Calculated properties

RaPb₂Cl₆ (No. 164) / DFT-r2SCAN / electronic permittivity: 3.71
Na₅Zr₂F₁₃ (No. 12) / DFT-r2SCAN / electronic permittivity: 2.05 / lowest optical vibration: 49 cm⁻¹ / highest vibration at Γ, with the longitudinal shift: 599 cm⁻¹ / polar coupling factor 1/ε∞ − 1/ε0: 0.337
Na2Pb2O3 (R32) / DFT-r2SCAN / electronic permittivity: 4.75 / lowest optical vibration: -126 cm⁻¹ / highest vibration at Γ, with the longitudinal shift: 630 cm⁻¹
Mg(SCN)₂ (No. 12) / DFT-r2SCAN / electronic permittivity: 3.06 / lowest optical vibration at Γ: 116 cm⁻¹ / highest vibration at Γ, with the longitudinal shift: 2234 cm⁻¹
CsLiHfTe₃ (No. 63) / DFT-r2SCAN / electronic permittivity: 8.25 / lowest optical vibration: 25 cm⁻¹ / highest vibration at Γ, with the longitudinal shift: 389 cm⁻¹ / largest principal refractive index: 3.26 / largest principal Born charge of Hf: 8.44 e
CuSbTe₂ (No. 156) / DFT-HSE06 / electronic permittivity: 25.38 / lowest optical vibration at Γ: 22 cm⁻¹ / highest vibration at Γ, with the longitudinal shift: 174 cm⁻¹
scheelite-type AgReO₄ / DFT-r2SCAN / electronic permittivity: 4.52
RuOsGe3 (Pbcn) / DFT-r2SCAN / electronic permittivity: 21.60
WMoO6 (R3) / DFT-r2SCAN / electronic permittivity: 5.55
MgAl2O4 (R32) / DFT-r2SCAN / electronic permittivity: 2.27 / lowest optical vibration at Γ: 75 cm⁻¹ / highest vibration at Γ, with the longitudinal shift: 1110 cm⁻¹; vs measured: MgAl2O4 (Fd-3m): electronic permittivity 2.77 (300 K, infrared reflectance)
Ba₂ZnI₂Cl₄ (No. 42) / DFT-r2SCAN / electronic permittivity: 3.52
Rb₂KScF₆ (No. 87) / DFT-r2SCAN / electronic permittivity: 2.06 / lowest optical vibration: 18 cm⁻¹ / highest vibration at Γ, with the longitudinal shift: 544 cm⁻¹ / largest principal refractive index: 1.44 / largest principal Born charge of Sc: 3.36 e
Li₂YInO₄ (No. 119) / DFT-r2SCAN / electronic permittivity: 3.79 / lowest optical vibration at Γ: 24 cm⁻¹ / highest vibration at Γ, with the longitudinal shift: 686 cm⁻¹ / mean frequency of the polar vibrations: 28 cm⁻¹
CaAl₂Te₄ (No. 82) / DFT-r2SCAN / electronic permittivity: 6.44
KNaSO₄ (No. 143) / DFT-r2SCAN / electronic permittivity: 2.25 / lowest optical vibration: 53 cm⁻¹ / highest vibration at Γ, with the longitudinal shift: 1248 cm⁻¹ / polar coupling factor 1/ε∞ − 1/ε0: 0.295
Li2ZrN2 (P-3m1) / DFT-r2SCAN / electronic permittivity: 6.81 / lowest optical vibration: 199 cm⁻¹ / highest vibration at Γ, with the longitudinal shift: 693 cm⁻¹ / largest principal refractive index: 2.78 / largest principal Born charge of Zr: 6.17 e